Simulation summary

B1 caesium fluoride, ε_biax = +4.5% in the (001) plane by PBEsol (remark: without LO-TO splitting) => highest optical phonon frequency at Γ 146 1/cm; vs experiment: CsF (Fm-3m): highest zone-centre phonon = 127 cm⁻¹ (film, far-infrared transmission)
Zr2IrAuSn2 (R3m) by PW91 (remark: doubtful: it includes the strain energy of another functional's geometry) => ΔH_f -0.74 eV atom⁻¹
ZrSeTe, sheet by r2SCAN+D3(BJ)-ATM => CBM depth below vacuum 4.90 eV
moissanite-6H (carborundum), ε_biax = +0.5% in the (0001) plane by GW (G₀W₀@PBE) => calculated E_g (direct) 4.053 eV; vs experiment: unstrained SiC (3C, F-43m): smallest direct gap = 6.0 eV (298 K)
zirconium disulphide (P-3m1), at the lattice parameters of TiS2 by vdW-DF-cx (remark: without LO-TO splitting) => highest optical phonon frequency at Γ 378 1/cm; vs experiment: unstrained ZrS2 (1T trigonal, P-3m1): highest zone-centre phonon = 334 cm⁻¹ (300 K, micro-Raman spectroscopy)
Ag3In3Bi2 (Pm), under 6 GPa by r2SCAN => calculated bandgap energy 0.00 eV
YSc2N3 (P-3m1) by HSE06 (remark: doubtful: the step to a band edge, which was taken from another method's bands, may not hold here) => calculated bandgap energy 0.90 eV
SnGe5 (P3m1), under 1.5 GPa by PBE => lattice parameter a 4.148 Å, c 10.18 Å, mass density 5.274 g cm⁻³, mean distance to the closest neighbouring atom 2.504 Å, distance from germanium to the closest atom in its first coordination shell 2.471 Å, longest Ge bond length in the first coordination shell 2.659 Å